First-principles data

Calculations on Mg3NiO4 [I4/mmm] with r2SCAN+U yield a bulk modulus K of 175 GPa. Calculations on ZnBeSe$_2$ [I-42d, #122] with evGW0 yield a calculated band gap E$_g$ of 4.3 eV. With r2SCAN meta-GGA, we obtain for TiAl$_2$Si [I-4m2, #119] a volumetric mass density of 3.69 g/cm^3, a decomposition energy (negative if stable) of 17 meV atom⁻¹, a cohesive energy of 4.55 eV/atom and a Fermi-level density of states of 0.22 per eV per atom. With r2SCAN meta-GGA, we obtain for La$_2$Mn$_3$CuGe$_4$ [P-4m2, #115] a bulk modulus K of 84 GPa. With r2SCAN meta-GGA, we obtain for Co [Fm-3m, #225] a max. atomic moment of 1.95 Bohr magnetons, a spontaneous magnetization of 1.98 T, a magnitude of the spin polarisation P at the Fermi energy of 59 % and a lowest energy among non-FM spin configurations, referenced to FM of 266.9 meV per magnetic atom. In experiments on Co (Fm-3m), the saturation magnetisation is 1.759 T (γ). In experiments on Co (cubic close-packed (fcc), nanocrystalline, Fm-3m), the ordered moment is 1.8 μB (film, 21.6 nm, for Co, 300 K, SQUID magnetometry). Calculations on ordered Sb$_2$Se$_{1.5}$S$_{1.5}$ [Pmc2$_1$, #26] with r2SCAN+rVV10 yield an effective static dielectric constant seen by a point charge of 60.3. Calculations on Ce$_4$OsGa [C2/c, #15] with r2SCAN+rVV10 yield a volumetric mass density of 9.67 g/cm^3, a decomposition energy (negative if stable) of 28 meV atom⁻¹, a cohesive energy of 5.11 eV/atom and a Fermi-level density of states of 1.55 per eV per atom. Calculations on Mn6AlSi [P4/mmm] with r2SCAN meta-GGA yield a Wulff shape elongation of 1.01, a Wulff shape flatness of 1, a weighted surface energy of the Wulff shape of 1.84 J/m2, a formation energy of a 5 nm nanoparticle of -0.045 eV/atom and a sphericity of the Wulff shape of 0.93. With r2SCAN meta-GGA, we obtain for the (110) NaScSi$_2$O$_6$ surface [C2/c, #15] an ionization potential (IP) of 7.2 eV. Calculations on the (043) surface of In15AlSb16 [Cm] with r2SCAN meta-GGA yield a γ$_{surf}$ of 0.4 J/m2. With an estimate of Ce³⁺'s light (PBEsol ΔSCF and a learned potential's force constants), we obtain for Tl$_3$GdI$_6$ [P2$_1$/c, #14] a predicted Stokes shift ΔS of the Ce³⁺ activator of 0.16 eV and an estimated FWHM of each of the two Ce³⁺ emission bands at 300 K of 151 meV. With r2SCAN meta-GGA, we obtain for the (101) surface of MgGaAlS4 [I-4] (remark: may be polar) a γ$_{surf}$ of 0.6 J/m2. With r2SCAN meta-GGA, we obtain for Ba$_2$CdP$_2$ [Cmc2$_1$, #36] a ΔH$_f$ of -1.1 eV/atom. Calculations on rhombohedral Bi$_2$Te$_3$ [R-3m, #166] with r2SCAN+D4 yield a volumetric mass density of 7.51 g/cm^3 and a decomposition energy (negative if stable) of -64 meV atom⁻¹. In the lab, it shows a density of 7.74 g/cm³ (hexagonal, 298 K). With r2SCAN+rVV10, we obtain for the (130) Cs$_4$Au surface [Cmmm, #65] a WF of 2.0 eV. Calculations on Nb$_3$AsSe$_3$ [P6$_3$/m, #176] with r2SCAN meta-GGA yield a G-modulus of 49 GPa and a modulus of elasticity in tension of 124 GPa.